Computed values

rhombohedral arsenic
functional: GGA-PBEsol
bulk modulus: 57 GPa
observed: bulk modulus = 59 GPa

Sc3Se2S (Immm), +2% uniaxial strain along [001]
functional: HSE12s
lowest optical phonon at the zone centre (negative if imaginary): 97.20 cm⁻¹

rhombohedral ordered Mg$_{0.5}$Cd$_{0.5}$S (R3m, no. 160), +1.5% biaxial strain in the (0001) plane, other dimensions held
functional: HSE06
calculated smallest direct gap: 2.892 eV

cubic MnRuPdAl (F-43m, no. 216), on the lattice of MnRuNiAl
functional: HSE06
magnetic moment: 1.1 μB per atom

orthorhombic TiTaSi$_{2}$ (Immm, no. 71)
functional: MACE-MPA-0 (machine-learned potential)
lowest optical phonon at the zone centre (negative if imaginary): 49.63 cm⁻¹

rhombohedral SrPdH$_{6}$ (R-3m, no. 166), -1.5% uniaxial strain along [0001]
functional: MACE-MPA-0 (machine-learned potential)
energy relative to the unstrained cell: 0.301 meV/atom
uniaxial stress, positive in tension: -0.609 GPa

rhombohedral Ta$_{2}$VCo$_{3}$ (R-3m, no. 166)
functional: PET-OMat-S (machine-learned potential)
formation energy: -0.3 eV per atom

tetragonal TiPd$_{5}$Sb (P4/mmm, no. 123)
functional: LAK
volume: 18 Å³ per atom

CsHg2InSe4 (I222)
functional: r²SCAN+rVV10
electron effective mass: 0.28 electron masses

monoclinic ordered NbAs$_{0.5}$P$_{0.5}$ (Pc, no. 7), +3.6% shear strain between [100] and [010]
functional: PET-OMat-S+D3(BJ) (machine-learned potential)
energy relative to the unstrained cell: 4.633 meV/atom
shear stress: 2.513 GPa

InSbSe3 (Cm)
functional: HSE06+D3(BJ)
calculated band gap: 0.7 eV
observed: InSbSe3 (Pnma): band gap = 0.92 eV (optical measurement)

cubic Cu$_{3}$BiS$_{4}$ (P-43m, no. 215)
functional: r²SCAN
remark: without LO-TO splitting
highest zone-center phonon: 302 cm⁻¹